First-principles data

Compound; Space group; System; Theory; Result; lab value
CsRu2P2; Amm2; -; r²SCAN+rVV10; "ρ_calc 5.51 g/cc; energy above the convex hull of competing phases 66 meV per atom; cohesive energy of the solid 4.91 eV/atom; DOS at EF 0.41 per eV per atom"; -
rhombohedral CsGeCl3; R3m; -; r²SCAN+rVV10; "ρ_calc 3.37 g/cc; energy above the convex hull of competing phases -16 meV per atom; cohesive energy of the solid 3.35 eV/atom"; CsGeCl3 (hexagonal): density 3.15 g/cm³ (298 K)
ThSiTe(0001) surface; P-3m1; -; r²SCAN+rVV10; surface energy σ 0.16 J m-2; -
LaCuIn; P-62m; -; r2SCAN meta-GGA; calculated electronic band gap 0.00 eV; -
Ba2CaB6O12; R-3; -; r²SCAN+rVV10; volume per atom 12.2 A^3/atom; volume 12.48 Å³/atom (diffraction)
YNiIn; P-62m; -; r2SCAN meta-GGA; net spin moment 0.00 Bohr magnetons per atom; -
CaPtSi3(100) surface; I4mm; -; r2SCAN meta-GGA; surface energy σ 0.99 J m-2; -
NiB(111) surface; Cmcm; nonmagnetic calculation; DFT (PBE); surface energy σ 1.55 J m-2; -
ScOF(0001) surface; R-3m; -; r²SCAN+rVV10; surface energy σ 0.58 J m-2; -
ruthenium sandwich structure with Cu3Ru on top and Pt(111) as the substrate; -; -; VASP (RPBE); "d-band center εd -2.23 eV; energy of the most favorable exchange with the second layer 0.12 eV; height of OH above the scaling line -0.23 eV; ORR overpotential 1.70 V"; -
Si: silicon with 2 O added, structure 3900e3; -; -; our DFT code (PBEsol); E − E_initial -0.03 eV; -
ThRh2B2C; I4/mmm; (001) surface; r2SCAN meta-GGA; surface energy σ 1.85 J m-2; -
monoclinic As2Se3; P2_1/c; -; HSE06 hybrid DFT; calculated minimum direct band gap 2.24 eV; As2Se3 (phase not stated): smallest direct gap 2.2 eV (single crystal, optical absorption and photoconduction)
LaThAl3; Cmcm; -; r2SCAN meta-GGA; formation enthalpy -0.46 eV/atom; -
Li2Ta3WO12(110) surface; Cmm2; -; r2SCAN meta-GGA; surface energy σ 0.53 J m-2; -
MnP-type RuP; -; -; DFT (PBE); volume per atom 13.6 A^3/atom; -